DFT results

[PBEsol] wurtzite ZnS [P63mc], +1.5% biaxial strain in the (0001) plane: E_strain = 3.617 meV per atom, mean in-plane stress (negative in compression) = 2.270 GPa
[PBEsol] Pt6 Sn1 Zn1 [Fm-3m]: longitudinal sound velocity vl (polycrystalline) = 4.330 km/s, transverse sound velocity vt of the polycrystalline aggregate = 2.080 km/s, Debye temperature from elastic wave velocities = 280.3 K
[PBEsol] monoclinic ZrO2 [P21/c]: shortest center-to-vertex distance in the O coordination polyhedron = 2.052 Å, first-shell O bond distance (max.) = 2.251 Å
[PBEsol] As1 Ga1 P2 Sb2 [I-4m2], same cell size and shape as In2GaP2As: DOS within ~0.2 eV of EF = 0.479 states/eV per atom
[PET-OMAD-S (machine-learned potential)] Cu3Au-type ZnPt3: cell volume per atom = 14.5 Å³ per atom [lab value: volume = 14.75 Å³/atom (diffraction)]
[LDA] K1 P1 Sn1 [P6_3/mmc], same cell size and shape as KZnP: DOS within ~0.2 eV of EF = 0.561 states/eV per atom
[PET-OMAD-S (machine-learned potential)] L10 TiGa: cell volume per atom = 15.1 Å³ per atom
[PET-OMat-S (machine-learned potential)] B2 MgAu, under uniaxial strain of -2.4% in the [001] direction, other dimensions fixed: min. optical phonon freq. at Γ (imag. as negative) = 197.9 1/cm
[PBEsol] Y3ScSb4 [Pm-3m]: cell volume per atom = 27.7 Å³ per atom
[PET-OMAD-S (machine-learned potential)] Ga1 In2 N3 [I-4m2]: heat of formation = -0.17 eV per atom
[PBEsol] C1 Hf2 O1 [R-3m]: min. optical phonon freq. at Γ (imag. as negative) = 136.9 1/cm, phonon-limited in-plane resistivity ρab at 300 K = 13.50 μΩ cm, e-ph resistivity at 300 K (I ∥ c) = 38.77 μΩ cm, electron-phonon coupling constant λ = 0.522, electron MFP at 300 K = 7.356 nm
[PBEsol] Ba [Fm-3m]: a-axis lattice constant = 6.158 Å, density = 3.906 g/cm^3, average nearest-neighbor distance ⟨dNN⟩ = 4.355 Å [lab value: Ba (Im-3m): density = 3.595 g/cm³ (293 K)]
[PET-OMat-S (machine-learned potential)] As2 Cd2 Sr1 [P-3m1]: cell volume per atom = 26.5 Å³ per atom
[LDA] rock-salt BaO: me* = 0.48 m_0 [lab value: BaO (phase not stated): electron mass = 0.59 m_e (600 K, Hall mobility)]
[PBEsol] Nb2 Ta1 [I4/mmm]: heat of formation = -0.01 eV per atom
[PBEsol] AlB2-type TiB2, at a pressure of 2.5 GPa: calculated band gap = 0.00 eV [lab value: TiB2 (P6/mmm) at ambient pressure: band gap = 0 eV (a metal, no gap)]
[PBEsol+D3(BJ)] Al2 Ga1 N1 P2 [I-4m2]: calculated band gap = 0.34 eV
[PBE0@PBE] Cs1 F6 Nb1 [R-3]: calculated band gap = 9.01 eV
[PBEsol] Pt1 Sc1 [Pm-3m], same cell size and shape as ScRu: DOS within ~0.2 eV of EF = 0.573 states/eV per atom, average vF = 7.934 10⁵ m/s
[PBEsol] Mg1 O2 Zn1 [P-4m2], (100) biaxial strain, ε = -2%: B0 = 143 GPa
[PW91] rosiaite (PbSb2O6): calculated band gap = 2.00 eV [lab value: optical gap = 3.54 eV (taking the edge as indirect, at an unstated temperature, by diffuse reflectance, on a powder)]
[rSCAN] zinc-blende AlP, +2% equibiaxial strain in (001), other strain components zero: E_strain = 10.09 meV per atom, mean in-plane stress (negative in compression) = 3.794 GPa
[TASK] RbLaS2 [R-3m], on the lattice of KLaS2: calculated minimum direct band gap = 4.080 eV
[PET-MAD-S 1.6 (machine-learned potential)] CsCl-type SiOs: longitudinal sound velocity vl (polycrystalline) = 5.562 km/s, transverse sound velocity vt of the polycrystalline aggregate = 3.120 km/s, Debye temperature from elastic wave velocities = 444.4 K
[r²SCAN] alpha-GeTe, at a pressure of 2 GPa: cell volume per atom = 26.4 Å³ per atom [lab value: GeTe (Fm-3m) at ambient pressure: volume = 27.27 Å³/atom (diffraction)]
[PBEsol] YGa2 [P6/mmm], +1.2% biaxial strain in the (0001) plane (remark: doubtful): E_strain = 3.956 meV per atom
[HSE06] Cd1 Te1: calculated band gap = 1.32 eV [lab value: band gap = 1.44 eV]
[PBE] α-TiPt: heat of formation = -0.90 eV per atom
[r²SCAN] beta-Sn [I41/amd], at 4.5 GPa: min. optical phonon freq. at Γ (imag. as negative) = 51.15 1/cm
[PBE] PdNiSi4 [P4/mmm]: DOS within ~0.2 eV of EF = 0.333 states/eV per atom
[BLYP] Ag3Sn [Pm-3m] (remark: doubtful): DOS within ~0.2 eV of EF = 0.323 states/eV per atom
[PBE+D3] α-LiAlO2: cell volume per atom = 8.0 Å³ per atom [lab value: LiAlO2 (P41212): volume = 10.52 Å³/atom (diffraction)]